Computed values

## Ta₂V₃B₂ (C2/m, monoclinic)
r2SCAN results
average volume per atom: 12 Å³ per atom

## Ti₂VRh₅ (Pbam, orthorhombic)
r2SCAN results
average volume per atom: 14 Å³ per atom

## Sc₂HfNbO (P4/mmm, tetragonal)
r2SCAN results
average volume per atom: 17 Å³ per atom

## Cu₃CoS₄ (I4̄2m, tetragonal)
r2SCAN results
average volume per atom: 17 Å³ per atom

## Na₅HgF₈ (I4̄, tetragonal)
r2SCAN results
average volume per atom: 12 Å³ per atom

## Np₃CmO₈ (P1̄, triclinic)
r2SCAN+U results
average volume per atom: 13 Å³ per atom

## TbNiZn (P-62m)
r2SCAN results
average volume per atom: 18 Å³ per atom

## Sc₃Rh₄ (R3̄, rhombohedral)
r2SCAN results
average volume per atom: 16 Å³ per atom

## Na4OIBr (I4mm)
r2SCAN results
average volume per atom: 23 Å³ per atom

## Y3Ir2 (P-3m1)
r2SCAN results
average volume per atom: 24 Å³ per atom

## V₆NiAu (Pm3̄, cubic)
r2SCAN results
average volume per atom: 14 Å³ per atom

## Ba2Ir4GaGe4 (Cmcm)
r2SCAN results
average volume per atom: 21 Å³ per atom

## Rb₃ScU₂Se₆ (C2/m, monoclinic)
r2SCAN+rVV10 results
average volume per atom: 30 Å³ per atom

## SrNiRh (Imma)
r2SCAN results
average volume per atom: 18 Å³ per atom

## RbCaNpCl₆ (P3̄1c, trigonal)
r2SCAN+rVV10 results
average volume per atom: 33 Å³ per atom

## LaAcPa₂O₈ (I4̄m2, tetragonal)
r2SCAN results
average volume per atom: 14 Å³ per atom

## Cr₃FeIr₁₂ (P4/mmm, tetragonal)
r2SCAN results
average volume per atom: 14 Å³ per atom

## YCo₃Al₂ (P6/mmm, hexagonal)
r2SCAN results
average volume per atom: 15 Å³ per atom

## Hf₃Al₂ (P4₂/mnm, tetragonal)
r2SCAN results
average volume per atom: 20 Å³ per atom

## AgMo6Br13 (P-1)
r2SCAN+U+rVV10 results
average volume per atom: 27 Å³ per atom
lab value: volume = 26.92 Å³/atom (diffraction)

## TlAuPuSe₃ (Cmcm, orthorhombic)
r2SCAN+rVV10 results
average volume per atom: 26 Å³ per atom

## KTlAgCl₃ (P2₁/m, monoclinic)
r2SCAN+rVV10 results
average volume per atom: 30 Å³ per atom

## Cm5Nb2O12 (C2/m)
r2SCAN results
average volume per atom: 15 Å³ per atom

## Ca₃In₂N₄ (C2/c, monoclinic)
r2SCAN results
average volume per atom: 16 Å³ per atom